Relaxed structures from a DFT study of Si on N's site in GaN (P63mc); neutral

They can include metastable forms, forms that only their symmetry keeps from distorting, and reference structures, such as a clean host or a free molecule. Many lattices were held, and may come from another functional.

A supercell with the defect (36 Ga, 35 N and 1 Si atoms, net moment 1 μB), relaxed in r2SCAN:
72
Lattice="9.567 0 0 4.7835 8.2853 0 0 0 10.3854" pbc="T T T"
Ga 4.78 4.6 0.013
N 3.217 1.83 1.95
N 6.344 1.839 1.949
Si 9.571 1.847 1.887
N 11.17 4.639 1.949
N 7.929 4.663 1.943
N 6.405 7.296 1.943
N 12.735 7.327 1.949
N 4.77 4.592 1.962
N 9.569 7.368 1.958
Ga 4.779 0.916 2.597
Ga 3.172 3.674 2.59
Ga 6.376 3.686 2.589
Ga 4.785 6.436 2.588
Ga 7.98 6.448 2.6
Ga 11.153 6.442 2.598
Ga 1.76 0.771 2.707
Ga 7.775 0.797 2.739
Ga 9.527 3.898 2.705
N 4.786 0.918 4.548
N 3.187 3.682 4.544
N 6.374 3.684 4.545
N 4.783 6.439 4.545
N 11.159 6.449 4.549
N 1.641 0.889 4.639
N 9.563 3.743 4.641
N 7.978 6.449 4.552
N 7.926 0.893 4.651
Ga 9.572 1.847 5.145
Ga 3.216 1.855 5.211
Ga 6.347 1.861 5.221
Ga 4.78 4.6 5.192
Ga 7.942 4.623 5.218
Ga 11.186 4.621 5.212
Ga 6.378 7.328 5.218
Ga 12.758 7.326 5.222
Ga 9.568 7.366 5.203
N 9.57 1.844 7.113
N 3.216 1.858 7.144
N 7.943 4.618 7.148
N 11.189 4.619 7.145
N 6.375 7.333 7.148
N 6.355 1.858 7.151
N 4.782 4.602 7.151
N 12.759 7.337 7.152
N 9.569 7.367 7.154
Ga 1.622 0.905 7.7
Ga 7.953 0.909 7.706
Ga 9.567 3.715 7.7
Ga 4.784 0.92 7.806
Ga 3.193 3.685 7.804
Ga 6.371 3.688 7.807
Ga 4.784 6.435 7.807
Ga 7.975 6.446 7.804
Ga 11.16 6.446 7.806
N 1.65 0.887 9.621
N 7.929 0.895 9.633
N 9.566 3.747 9.621
N 7.977 6.447 9.747
N 4.786 0.921 9.753
N 3.184 3.679 9.758
N 6.378 3.682 9.76
N 4.783 6.443 9.76
N 11.162 6.448 9.752
Ga 9.58 1.848 10.066
Ga 3.175 1.828 10.37
Ga 6.394 1.832 10.369
Ga 7.986 4.602 10.372
Ga 11.143 4.599 10.371
Ga 6.383 7.377 10.371
Ga 9.567 7.366 10.383
Ga 12.755 7.382 10.369

A supercell with the defect (96 Ga, 95 N and 1 Si atoms, net moment 1 μB), relaxed in r2SCAN:
192
Lattice="12.756 0 0 6.378 11.047 0 0 0 15.5782" pbc="T T T"
Ga 4.774 4.598 0.002
Ga 7.976 4.601 0.002
Ga 6.378 7.367 0.002
N 6.374 1.846 1.95
Si 12.763 1.85 1.907
N 11.1 4.7 1.949
N 9.555 7.357 1.947
N 15.948 7.358 1.949
N 8.023 10.02 1.947
N 3.227 1.821 1.956
N 9.52 1.837 1.958
N 4.766 4.591 1.96
N 7.963 4.596 1.959
N 14.36 4.658 1.956
N 6.369 7.354 1.959
N 12.755 7.377 1.957
N 11.169 10.121 1.957
N 14.351 10.127 1.958
N 17.509 10.073 1.957
Ga 4.811 0.911 2.601
Ga 7.934 0.917 2.603
Ga 3.163 3.67 2.6
Ga 6.368 3.684 2.594
Ga 9.568 3.69 2.6
Ga 4.779 6.432 2.593
Ga 7.967 6.439 2.592
Ga 11.14 6.495 2.604
Ga 14.358 6.476 2.601
Ga 6.383 9.195 2.6
Ga 9.6 9.159 2.604
Ga 12.76 9.209 2.598
Ga 15.92 9.169 2.603
Ga 1.767 0.741 2.705
Ga 12.7 3.919 2.701
Ga 10.947 0.783 2.75
N 1.641 0.885 4.641
N 4.792 0.919 4.557
N 7.967 0.922 4.559
N 3.182 3.679 4.56
N 6.375 3.681 4.551
N 9.567 3.684 4.561
N 12.75 3.744 4.643
N 4.781 6.442 4.551
N 7.973 6.444 4.551
N 11.159 6.457 4.562
N 14.353 6.455 4.558
N 6.379 9.203 4.561
N 9.576 9.198 4.562
N 12.76 9.209 4.555
N 15.942 9.201 4.559
N 11.114 0.892 4.659
Ga 3.213 1.847 5.226
Ga 6.377 1.844 5.2
Ga 12.762 1.848 5.161
Ga 9.537 1.858 5.238
Ga 4.782 4.602 5.19
Ga 7.966 4.606 5.191
Ga 11.138 4.627 5.235
Ga 14.367 4.623 5.228
Ga 6.377 7.356 5.191
Ga 9.564 7.363 5.204
Ga 12.757 7.37 5.2
Ga 15.947 7.362 5.201
Ga 7.979 10.093 5.236
Ga 11.166 10.125 5.2
Ga 14.351 10.127 5.201
Ga 17.538 10.091 5.24
N 12.756 1.842 7.135
N 4.786 4.604 7.146
N 7.966 4.604 7.147
N 6.376 7.357 7.147
N 3.199 1.845 7.171
N 6.378 1.842 7.153
N 9.555 1.848 7.178
N 11.148 4.611 7.178
N 14.36 4.611 7.173
N 9.563 7.363 7.156
N 12.756 7.367 7.153
N 15.947 7.364 7.153
N 7.972 10.111 7.177
N 11.163 10.125 7.153
N 14.35 10.126 7.153
N 17.539 10.112 7.179
Ga 1.593 0.92 7.779
Ga 4.79 0.917 7.797
Ga 7.964 0.917 7.801
Ga 11.163 0.922 7.781
Ga 3.198 3.687 7.796
Ga 6.376 3.683 7.793
Ga 9.553 3.69 7.802
Ga 12.755 3.682 7.779
Ga 4.784 6.441 7.793
Ga 7.969 6.442 7.794
Ga 11.16 6.453 7.799
Ga 14.351 6.452 7.797
Ga 6.378 9.189 7.803
Ga 9.574 9.2 7.799
Ga 12.757 9.206 7.795
Ga 15.938 9.2 7.801
N 1.6 0.919 9.736
N 4.793 0.917 9.745
N 7.967 0.918 9.749
N 11.16 0.92 9.737
N 3.199 3.688 9.741
N 6.378 3.684 9.749
N 9.558 3.688 9.746
N 12.757 3.688 9.736
N 4.785 6.444 9.749
N 7.972 6.444 9.749
N 11.163 6.455 9.746
N 14.352 6.455 9.745
N 6.378 9.195 9.746
N 9.577 9.202 9.746
N 12.759 9.208 9.748
N 15.939 9.203 9.749
Ga 3.2 1.846 10.363
Ga 6.379 1.843 10.392
Ga 9.561 1.846 10.368
Ga 12.758 1.843 10.362
Ga 4.786 4.604 10.393
Ga 7.97 4.605 10.394
Ga 11.155 4.611 10.364
Ga 14.36 4.61 10.363
Ga 6.379 7.361 10.395
Ga 9.567 7.365 10.39
Ga 12.758 7.369 10.389
Ga 15.947 7.365 10.392
Ga 7.975 10.117 10.364
Ga 11.166 10.127 10.389
Ga 14.35 10.127 10.391
Ga 17.54 10.119 10.368
N 6.38 1.843 12.345
N 12.759 1.843 12.317
N 3.21 1.851 12.308
N 9.552 1.85 12.315
N 4.784 4.603 12.347
N 7.969 4.603 12.348
N 11.142 4.616 12.308
N 14.369 4.617 12.308
N 6.377 7.361 12.348
N 9.564 7.363 12.342
N 12.757 7.367 12.341
N 15.948 7.365 12.345
N 7.974 10.103 12.308
N 11.164 10.127 12.341
N 14.352 10.127 12.345
N 17.54 10.108 12.315
Ga 1.626 0.901 12.896
Ga 11.14 0.908 12.905
Ga 12.756 3.72 12.897
Ga 4.785 0.921 12.979
Ga 7.973 0.923 12.98
Ga 3.186 3.681 12.976
Ga 6.377 3.683 12.987
Ga 9.569 3.683 12.977
Ga 4.783 6.442 12.987
Ga 7.972 6.443 12.987
Ga 11.16 6.447 12.977
Ga 14.352 6.446 12.979
Ga 6.379 9.206 12.976
Ga 9.569 9.203 12.976
Ga 12.757 9.207 12.984
Ga 15.947 9.205 12.98
N 1.654 0.883 14.817
N 11.124 0.898 14.837
N 12.755 3.752 14.818
N 4.79 0.921 14.935
N 7.976 0.924 14.937
N 3.179 3.677 14.939
N 6.376 3.684 14.943
N 9.574 3.681 14.939
N 4.784 6.441 14.942
N 7.972 6.443 14.942
N 11.162 6.453 14.929
N 14.353 6.451 14.934
N 6.38 9.211 14.938
N 9.575 9.202 14.929
N 12.761 9.209 14.939
N 15.948 9.207 14.936
Ga 12.779 1.853 15.273
Ga 3.179 1.827 15.565
Ga 6.38 1.842 15.57
Ga 9.583 1.835 15.565
Ga 11.173 4.609 15.567
Ga 14.334 4.604 15.567
Ga 9.569 7.365 15.571
Ga 12.757 7.367 15.573
Ga 15.946 7.366 15.57
Ga 7.982 10.132 15.565
Ga 11.163 10.126 15.573
Ga 14.355 10.129 15.574
Ga 17.542 10.141 15.566

A supercell with the defect (36 Ga, 35 N and 1 Si atoms, net moment 1 μB), relaxed in HSE06 with r2SCAN's correction to the forces for the k-mesh:
72
Lattice="9.5511 0 0 4.7755 8.2715 0 0 0 10.3603" pbc="T T T"
Ga 4.773 4.593 0.015
Ga 9.553 7.355 0
N 3.207 1.824 1.95
N 6.334 1.833 1.948
Si 9.559 1.847 1.878
N 11.15 4.629 1.948
N 7.917 4.652 1.944
N 6.393 7.283 1.944
N 12.713 7.312 1.946
N 4.761 4.581 1.962
N 9.552 7.354 1.957
Ga 4.767 0.914 2.591
Ga 3.164 3.666 2.587
Ga 6.366 3.679 2.585
Ga 4.777 6.423 2.584
Ga 7.964 6.435 2.594
Ga 11.133 6.428 2.591
Ga 1.758 0.765 2.713
Ga 7.748 0.784 2.731
Ga 9.513 3.894 2.709
N 4.782 0.92 4.539
N 3.185 3.678 4.539
N 6.368 3.681 4.538
N 4.779 6.431 4.538
N 7.968 6.441 4.544
N 11.145 6.442 4.54
N 1.644 0.889 4.637
N 7.92 0.896 4.634
N 9.551 3.742 4.638
Ga 9.561 1.848 5.132
Ga 3.216 1.854 5.202
Ga 6.34 1.861 5.207
Ga 4.775 4.595 5.182
Ga 7.932 4.619 5.209
Ga 11.172 4.618 5.203
Ga 6.371 7.318 5.209
Ga 12.741 7.317 5.209
Ga 9.555 7.357 5.192
N 9.55 1.837 7.099
N 3.208 1.852 7.131
N 6.341 1.852 7.134
N 4.771 4.591 7.138
N 7.927 4.608 7.135
N 11.168 4.609 7.132
N 6.362 7.317 7.135
N 12.735 7.321 7.134
N 9.55 7.351 7.14
Ga 1.616 0.9 7.682
Ga 7.934 0.903 7.684
Ga 9.548 3.707 7.682
Ga 4.773 0.916 7.789
Ga 3.186 3.677 7.788
Ga 6.358 3.679 7.789
Ga 4.774 6.421 7.79
Ga 7.959 6.433 7.789
Ga 11.139 6.432 7.789
N 1.646 0.887 9.601
N 7.911 0.891 9.605
N 9.551 3.74 9.601
N 4.778 0.921 9.733
N 3.18 3.675 9.739
N 6.37 3.677 9.739
N 4.777 6.434 9.739
N 7.965 6.438 9.728
N 11.145 6.437 9.732
Ga 9.555 1.841 10.028
Ga 3.169 1.826 10.347
Ga 6.384 1.83 10.344
Ga 7.976 4.594 10.35
Ga 11.125 4.591 10.348
Ga 6.373 7.367 10.349
Ga 12.735 7.37 10.344

A supercell with the defect (36 Ga, 35 N and 1 Si atoms, net moment 1 μB), relaxed in PBEsol with r2SCAN's correction to the forces for the k-mesh:
72
Lattice="9.5416 0 0 4.7708 8.2633 0 0 0 10.3637" pbc="T T T"
Ga 4.77 4.59 0.017
Ga 9.544 7.348 0.001
N 3.207 1.824 1.947
N 6.322 1.832 1.946
Si 9.543 1.837 1.883
N 7.908 4.644 1.942
N 11.139 4.623 1.946
N 6.385 7.276 1.941
N 12.699 7.303 1.945
N 4.756 4.578 1.962
N 9.541 7.345 1.956
Ga 4.763 0.909 2.596
Ga 3.162 3.662 2.588
Ga 6.358 3.674 2.587
Ga 4.771 6.418 2.586
Ga 7.956 6.427 2.597
Ga 11.119 6.422 2.596
Ga 1.758 0.768 2.71
Ga 7.746 0.791 2.733
Ga 9.504 3.887 2.707
N 4.776 0.918 4.54
N 3.182 3.675 4.537
N 6.361 3.677 4.537
N 4.774 6.424 4.537
N 7.961 6.435 4.544
N 11.132 6.435 4.541
N 1.643 0.888 4.635
N 7.908 0.893 4.641
N 9.541 3.737 4.636
Ga 9.55 1.844 5.129
Ga 3.212 1.854 5.205
Ga 6.332 1.86 5.211
Ga 4.77 4.591 5.185
Ga 7.922 4.614 5.21
Ga 11.161 4.612 5.205
Ga 6.364 7.31 5.211
Ga 9.545 7.349 5.196
Ga 12.727 7.309 5.212
N 9.541 1.835 7.096
N 3.205 1.85 7.132
N 6.334 1.851 7.137
N 4.766 4.587 7.139
N 7.918 4.603 7.136
N 11.158 4.604 7.133
N 6.355 7.309 7.136
N 9.54 7.344 7.142
N 12.722 7.312 7.138
Ga 1.614 0.899 7.683
Ga 7.927 0.903 7.687
Ga 9.538 3.702 7.683
Ga 4.768 0.914 7.794
Ga 3.182 3.673 7.792
Ga 6.351 3.675 7.795
Ga 4.768 6.415 7.795
Ga 7.951 6.426 7.793
Ga 11.127 6.426 7.794
N 1.648 0.886 9.601
N 7.908 0.893 9.61
N 9.543 3.738 9.601
N 4.776 0.92 9.735
N 3.179 3.672 9.741
N 6.364 3.675 9.742
N 4.773 6.428 9.742
N 7.958 6.431 9.731
N 11.135 6.431 9.735
Ga 9.553 1.843 10.04
Ga 3.167 1.825 10.351
Ga 6.38 1.829 10.35
Ga 7.969 4.589 10.354
Ga 11.115 4.587 10.352
Ga 6.367 7.361 10.353
Ga 12.724 7.365 10.35
